Computed values

Task: estimate the r2SCAN+rVV10 and HSE06 result for Mn(SCN)2 (manganese(II) thiocyanate) in C2/m, No. 12.
Answer: static εr 7.7

Task: estimate the r2SCAN+U and HSE06 result for Co2ScSnO6 in R3, No. 146.
Answer: static εr 12.6

Q: What does r²SCAN give for TbMoO4F in P21/c, No. 14?
A: The static εr is 9.8.

Task: estimate the r²SCAN result for Li3TaO4 in Pmn21.
Answer: static εr 6.1

Task: estimate the r2SCAN+U and HSE06 result for NiScGaO4 in Imma.
Answer: static εr 11.4

Task: estimate the r2SCAN and PBEsol+U result for MgMn5Se6 in C2/m, No. 12.
Answer: static εr 24.5

Task: estimate the r²SCAN result for Th(SO4)(OH)2 in Pnma, No. 62.
Answer: static εr 9.0

Task: estimate the r²SCAN result for InGa3N4 in P3m1.
Answer: static εr 10.9

Task: estimate the r2SCAN+U and HSE06 result for K2Cr3Cl2F6 in P21/c, No. 14.
Answer: static εr 8.6

Q: What does r²SCAN give for Cd4ZnS5 in R3m, No. 160?
A: The static εr is 9.2.

Task: estimate the r²SCAN result for CuBSeS in Cc.
Answer: static εr 9.6

Q: What does r²SCAN give for Sr3Y(BO3)3 (BOYS) in R-3, No. 148?
A: The static εr is 11.2.

Task: estimate the r²SCAN result for Sm4N2S3 in C2/m, No. 12.
Answer: static εr 15.3

Q: What does r2SCAN+U and HSE06 give for CeNbO4 (cerium niobate) in C2/c, No. 15?
A: The static εr is 27.7.
When it is measured, the static permittivity is 19.15 (polycrystal, microwave measurement at 8.4 GHz).

Task: estimate the r²SCAN result for MgZnS2 in Cm, No. 8.
Answer: static εr 7.5

Task: estimate the r2SCAN+U and HSE06 result for La2MgCrO6 in C2/m, No. 12.
Answer: static εr 28.3

Q: What does r2SCAN and r2SCAN+rVV10 give for K2AgSb in Cmcm, No. 63?
A: The static εr is 10.4.

Q: What does r2SCAN and HSE06 give for CuCrO4 (copper(II) chromate) in C2/c, No. 15?
A: The static εr is 5.8.

Task: estimate the r2SCAN+U and HSE06 result for orthorhombic gadolinium chromite.
Answer: static εr 17.0
Experiment gives it a static permittivity of 27.1 (polycrystal, impedance spectroscopy).

Q: What does r²SCAN give for Sr2TeF2 in I4/mmm, No. 139?
A: The static εr is 11.4.

Q: What does r²SCAN give for Ta2Pt3Se8 in Pbam, No. 55?
A: The static εr is 14.2.

Task: estimate the r²SCAN result for BaZnSnF6 in P3, No. 143.
Answer: static εr 34.4

Task: estimate the r2SCAN+U and HSE06 result for K2CoF4 (potassium tetrafluorocobaltate(II)) in C2/m, No. 12.
Answer: static εr 6.7

Q: What does r²SCAN give for MgGa2TeO6 in C2/c, No. 15?
A: The static εr is 13.3.

Q: What does r2SCAN and r2SCAN+rVV10 give for NbOCl3 in P-421m?
A: The static εr is 6.9.

Task: estimate the r²SCAN result for Ba3ZnSb2O9 in P63/mmc, No. 194.
Answer: static εr 19.8
As measured, Ba3ZnSb2O9 (P63/mmc) has a static permittivity of 13 (ceramic, at 7.7 GHz).

Task: estimate the r²SCAN result for SrAl4S7 in Pmn21, No. 31.
Answer: static εr 10.7

Task: estimate the r²SCAN result for NaHf2(AsO4)3 in R-3c, No. 167.
Answer: static εr 9.1

Task: estimate the r²SCAN result for ScWN3 in P21/m.
Answer: static εr 20.1

Q: What does r²SCAN give for Ga4B6O15 in R3, No. 146?
A: The static εr is 6.2.

Q: What does r2SCAN and r2SCAN+rVV10 give for MoO3 (molybdenum trioxide) in Pc, No. 7?
A: The static εr is 31.9.
In experiments on MoO3 (Pnma), the static permittivity is 18 (298 K, at 1-40 kHz).

Task: estimate the r²SCAN result for Rb2LiAsO4 in Cmc21, No. 36.
Answer: static εr 7.2